r2SCAN+rVV10 predicts that PdNb2Se6 (C2/m) has an enthalpy of formation of -0.81 eV atom⁻¹.
GGA-PBE gives perovskite EuVO3 a mass density of 7.27 g/cm³, a signed distance to the hull of all other phases (positive above) of -27 meV per atom, an atomization energy per atom of 6.11 eV atom⁻¹ and an electronic density of states at the Fermi level N(EF) of 1.08 per eV per atom.
GGA-PBE predicts that Li2 O3 Si1 (C2/c) has a volume per atom of 7.5 Å³/atom. In experiments on Li2 O3 Si1 (Cmc21), the volume is 9.83 Å³/atom (298 K, diffraction).
GGA-PBE predicts that Li2Pt (Fm-3m) has an enthalpy of formation of -0.23 eV atom⁻¹.
HSE06 gives H3 Na2 Pd1 (Cmmm) a computed smallest direct gap of 0.84 eV and a mass density of 2.93 g/cm³.
r2SCAN+U gives Cs2 Mn1 O7 P2 (Pmmn) a volume per atom of 23.4 Å³/atom.
r²SCAN predicts that Lu2WO5 (C2/m) has an enthalpy of formation of -3.21 eV atom⁻¹.
GGA-PBE gives Mn1 O2 (P2/m) a largest atomic magnetic moment of 2.23 μB, a μ_0M_s of 0.00 T and an energy by which FM order is favored over the best competing order of -87 meV per magnetic atom. Measurements on Mn1 O2 (P42/mnm) find an ordered moment of 2.34 μB (for Mn).
GGA-PBE predicts that Al1 B1 Li2 (F-43m) has an enthalpy of formation of 0.07 eV atom⁻¹.
GGA-PBEsol gives Ca7 Ru3 (P63mc) a mass density of 3.78 g/cm³ and an electronic density of states at the Fermi level N(EF) of 0.67 per eV per atom.
GGA-PBE predicts that Ga1 Pd4 (I4/m) has a B0 of 162 GPa.
r2SCAN+rVV10 predicts that C2 F2 O6 Pb3 (C2) has an enthalpy of formation of -1.77 eV atom⁻¹.
GGA-PBE gives In1 Rh1 Sm2 (Fm-3m) an enthalpy of formation of -0.48 eV atom⁻¹.
r2SCANh gives La3 N2 Te3 Y1 (Cm) an enthalpy of formation of -1.93 eV atom⁻¹.
r²SCAN gives As1 K1 Mn4 Sb2 (P4/mmm) a mass density of 4.83 g/cm³, a signed distance to the hull of all other phases (positive above) of -9 meV per atom and an atomization energy per atom of 3.13 eV atom⁻¹.
HSE06 gives sphalerite ZnSe a computed bandgap energy of 2.33 eV. As measured, it has a band gap of 2.71 eV (298 K).